With r²SCAN+D3(BJ), we obtain for 1T-TiS2 a formation energy from the elements of -1.58 eV per atom. In the lab, TiS2 (P-3m1) shows a formation enthalpy of -407 kJ/mol (powder, thermochemical tables of Kubaschewski et al.). With r²SCAN, we obtain for Bi1 Cs1 Ge1 I6 (space group P312) a formation energy from the elements of -0.88 eV per atom. Calculations on Se8 Si3 Sn1 (space group C2) with r²SCAN yield a formation energy from the elements of -0.48 eV per atom. Calculations on Co2Ni3Al3 (space group P4/mmm) with SOGGA (remark: doubtful: it includes the strain energy of another functional's geometry) yield a formation energy from the elements of -0.40 eV per atom.